{"formula": "Na5Co2F12", "sg": "P-1", "xc": "r²SCAN+U", "calculated Eg^dir [eV]": 1.22}
{"formula": "PbMgP2Se6", "sg": "R3", "xc": "HSE06", "calculated Eg^dir [eV]": 2.78}
{"formula": "Ca2YNbO6", "sg": "P21/c", "xc": "r²SCANh", "calculated Eg^dir [eV]": 4.95, "density [g/cc]": 4.58, "energy relative to the most stable decomposition products [meV per atom]": 9}
{"formula": "lithium indium sulfide (LiInS2)", "sg": "Pna21", "xc": "HSE06", "calculated Eg^dir [eV]": 3.32, "observed": "band gap = 3.6 eV"}
{"formula": "wurtzite-derived Zn2PN3", "xc": "HSE06", "calculated Eg^dir [eV]": 4.97, "density [g/cc]": 5.38}
{"formula": "KTaO2(TeO3)", "sg": "C2/m", "xc": "r²SCAN", "calculated Eg^dir [eV]": 3.19}
{"formula": "potassium beryllium fluoride (KBe2F5)", "sg": "C2/c", "xc": "r²SCAN+rVV10", "calculated Eg^dir [eV]": 8.44}
{"formula": "Cs4AuTlSn3 intermetallic", "sg": "Cc", "xc": "HSE06", "calculated Eg^dir [eV]": 0.85}
{"formula": "TlScAlF7", "sg": "P-1", "xc": "HSE06", "calculated Eg^dir [eV]": 5.56}
{"formula": "BaAg2SiS4", "sg": "I222", "xc": "HSE06", "calculated Eg^dir [eV]": 2.28, "observed": "BaAg2SiS4 (I-42m): smallest direct gap = 2.7 eV (powder, diffuse reflectance)"}
{"formula": "sodium aluminum selenide (NaAlSe2)", "sg": "I4/mcm", "xc": "HSE06", "calculated Eg^dir [eV]": 3.61}
{"formula": "β-Ca3Al2N4", "xc": "r²SCAN", "calculated Eg^dir [eV]": 2.95}
{"formula": "BaMnSbF", "sg": "P4/nmm", "xc": "PBE", "calculated Eg^dir [eV]": 0.74}
{"formula": "silver tetrafluoroaurate (AgAuF4)", "sg": "P4/mbm", "xc": "HSE06", "calculated Eg^dir [eV]": 2.76}
{"formula": "cesium holmium zinc telluride (CsHoZnTe3)", "sg": "Cmcm", "xc": "PBE", "remark": "4f levels left out", "calculated Eg^dir [eV]": 1.40, "observed": "band gap = 2.12 eV (approximate value)"}
{"formula": "Mg(BF4)2", "sg": "P21", "xc": "HSE06", "calculated Eg^dir [eV]": 10.51}
{"formula": "CsAlS2", "sg": "P-43m", "xc": "HSE06", "calculated Eg^dir [eV]": 4.30}
{"formula": "PbSn(BO3)2", "sg": "R-3", "xc": "HSE06", "calculated Eg^dir [eV]": 5.53}
{"formula": "SrV2O6", "sg": "C2/m", "xc": "HSE06", "calculated Eg^dir [eV]": 4.39}
{"formula": "copper magnesium aluminum chloride (CuMgAlCl6)", "sg": "P1", "xc": "HSE06", "calculated Eg^dir [eV]": 4.35}
{"formula": "hafnium niobium oxide (Hf4Nb2O13)", "sg": "Ima2", "xc": "r²SCANh", "calculated Eg^dir [eV]": 3.38, "density [g/cc]": 9.25, "energy relative to the most stable decomposition products [meV per atom]": 40}
{"formula": "silver(I) bromide (AgBr)", "sg": "Pm-3m", "xc": "HSE06", "calculated Eg^dir [eV]": 1.54, "density [g/cc]": 5.45, "energy relative to the most stable decomposition products [meV per atom]": 210, "observed": "AgBr (cubic, Fm-3m): density = 6473 kg/m³ (293 K); AgBr (phase not stated): smallest direct gap = 4.44 eV (4.2 K, exciton peak plus binding energy, optical absorption)"}
{"formula": "cesium rubidium oxide (CsRbO)", "sg": "F-43m", "xc": "HSE06", "calculated Eg^dir [eV]": 1.52}
{"formula": "calcium manganese iron oxide (Ca3MnFe2O8)", "sg": "Pmn21", "xc": "HSE06", "calculated Eg^dir [eV]": 3.04}
{"formula": "copper platinum chloride (Cu2PtCl6)", "sg": "C2/m", "xc": "HSE06", "calculated Eg^dir [eV]": 2.19}
{"formula": "rubidium lutetium yttrium oxide (Rb2LuYO4)", "sg": "P2/m", "xc": "HSE06", "calculated Eg^dir [eV]": 5.07}
{"formula": "barium yttrium copper sulfide (BaYCuS3)", "sg": "Cmcm", "xc": "HSE06", "calculated Eg^dir [eV]": 2.36}
{"formula": "cesium nickel oxide (Cs3NiO3)", "sg": "Amm2", "xc": "PBE0", "calculated Eg^dir [eV]": 3.53, "density [g/cc]": 4.73}
{"formula": "lithium zinc gallium phosphide (LiZnGa3P4)", "sg": "P-43m", "xc": "r²SCANh", "calculated Eg^dir [eV]": 2.22, "density [g/cc]": 4.01, "energy relative to the most stable decomposition products [meV per atom]": 47}
{"formula": "calcium magnesium copper phosphide (CaMgCu2P2)", "sg": "P-3m1", "xc": "HSE06", "calculated Eg^dir [eV]": 1.51}
{"formula": "manganese iron selenide (Mn2Fe2Se5)", "sg": "Cm", "xc": "r²SCAN", "calculated Eg^dir [eV]": 0.37}
{"formula": "thallium lead telluride (Tl2PbTe2)", "sg": "R-3m", "xc": "HSE06", "calculated Eg^dir [eV]": 0.93}